Crystal  Symmetry  Case  Functional  Remark  Result  experimental value
Pt3Si  C2/m  -  HSEsol  -  calculated band gap 0.0 eV  -
PdPtNiTe6  P312  -  HSE06  doubtful: it includes the strain energy of another functional's geometry  energy of formation -0.4 eV/atom  -
Zr3NiO  Cmcm  (010) biaxial strain, ε = +2.25%  r2SCAN  doubtful: the average over energy may be far from the value at the Fermi level itself, and can even change the other way  density of states within about 0.2 eV of the Fermi level 0.664 states/eV per atom  -
orthorhombic perovskite bismuth indate  Pna2_1  uniaxially strained by +0.8% along [010]  r2SCAN  -  lattice constant a 5.961 Å; lattice constant b 5.683 Å; lattice constant c 8.397 Å; density 8.683 g/cm³; mean distance to the nearest neighbour 2.164 Å; shortest distance from O to its first shell of neighbours 2.141 Å  BiInO3 (Pna21): a = 5.955, b = 5.602, c = 8.386 Å (diffraction, on the paper's own axes)